Calculated properties

| Crystal | Symmetry | System | Functional | Volume [Å³/atom] | measured |
|---|---|---|---|---|---|
| niobium monocarbide (NbC) | P6₃/mmc, #194 | - | GGA-PBE | 11.2 | NbC (Fm-3m): volume = 11.16 Å³/atom (diffraction) |
| AlBAs₂ | R3m, #160 | at 5 GPa | PBE+D3(BJ) | 17.2 | - |
| calcium zinc nitride CaZn₂N₂ | P3̄m1, #164 | - | GGA-PBE | 12.7 | - |
| ordered Ga₀.₅Sc₀.₅N | P3m1, #156 | - | GGA-PBEsol | 12.8 | - |
| A15 Nb₃Ga | Pm3̄n, #223 | - | r²SCAN | 17.2 | volume = 17.21 Å³/atom (diffraction) |
| anti-La2O3-type Mg₃Sb₂ | - | - | GGA-PBEsol | 25.8 | volume = 26.18 Å³/atom (diffraction) |
| zinc-blende BeSe | F-43m | at 20 GPa | GGA-PBEsol | 14.1 | - |
| half-Heusler ZrNiSn | F-43m | - | GGA-PBE | 19.4 | volume = 19.04 Å³/atom (diffraction) |
| potassium tantalum sulfide KTaS₃ | Pm3̄m, #221 | - | PET-MAD-S 1.6 (machine-learned potential) | 22.7 | - |
| tetragonal strontium carbide | - | - | DFT-LDA | 17.9 | volume = 19.09 Å³/atom (diffraction) |
| zinc-blende CdSe | F-43m | at 3 GPa | PET-OMat-S (machine-learned potential) | 28.2 | CdSe (P63mc) at ambient pressure: volume = 28.05 Å³/atom (diffraction) |
| ordered Ta₀.₅Nb₀.₅P | P4/mmm, #123 | - | GGA-PBEsol | 15.8 | - |